crystal; space group; case; theory; remark; volume [Å³/atom]; expt.
Li3BiO4; I-43m; -; PET-OMAD-S (machine-learned potential); -; 10.2; -
La3CuSnSe7; P63; -; r²SCAN; -; 26.6; -
ordered MoReS1.5Te2.5; P3m1; -; r2SCAN+rVV10; -; 22.6; -
CaMn2Sb2; P-3m1; ε_biax = +1% in the (0001) plane; PET-OMat-S (machine-learned potential); "not the ground state; doubtful: it relaxed to a cell whose proportions differ from the given one's by over 8%"; 27.0; -
antiperovskite Ti3InN; -; uniaxially strained by -2.4% along [001]; MS-PBEl; -; 14.8; -
C22H12N2O2S; P-1; at 3 GPa; PET-OMat-S+D3(BJ) (machine-learned potential); -; 8.5; C22H12N2O2S (P-1) at ambient pressure: volume = 10.21 Å³/atom (173 K, diffraction)
Lu2Br5; P21/m; uniaxially strained by +3% along [010]; rVV10; -; 28.8; -
Rb2UF6; P-62m; -; HSE06; -; 17.1; Rb2UF6 (Cmcm): volume = 17.70 Å³/atom (diffraction)
IrCu4Ag4; I4/mmm; -; HSE06; -; 14.7; -
ScSn2N3; P-3m1; -; HSE06; -; 13.1; -
ScTiHf2Pd12; I4/mmm; -0.5% uniaxial strain along [100]; SevenNet-0 (machine-learned potential); -; 15.9; -
Y2Fe2In; Cmmm; -; r2SCAN+rVV10; -; 20.5; -
C2H12Ga2N2; P21/c; at a pressure of 1 GPa; rVV10; -; 8.8; -
La8Zn6AlTl; Fmm2; -; PBEsol; -; 27.0; -
In2Ge2O7; Fd-3m; +1.5% biaxial strain in the (111) plane; PBEsol; -; 10.7; unstrained In2Ge2O7 (C2/m): volume = 12.54 Å³/atom (diffraction)
Sc2FeAlC; P4/mmm; at a pressure of 3 GPa; r2SCAN+rVV10; -; 14.6; -
MgPb3Se2Te2; Cmmm; -; GFN1-xTB (tight binding); -; 26.3; -
ordered Zr0.75Ti0.25O2; Cmmm; -; PBEsol; -; 12.1; -
Mn3Ni2; P4/mmm; -; PBEsol; doubtful; 11.6; -
TiCoSi; Pnma; ε_biax = -2.4% in the (001) plane; r²SCAN; -; 12.4; -
Ta2SnS4Se2; P3m1; -; vdW-DF3-opt2; -; 21.4; -
Cu2MgGeS2Se2; C2; -; r²SCAN; -; 20.8; -
Cs6OSe2; P-3m1; -; HSE06; -; 39.3; -
Cd4SeTeS2; Amm2; -0.8% biaxial strain in the (100) plane; LDA; -; 27.1; -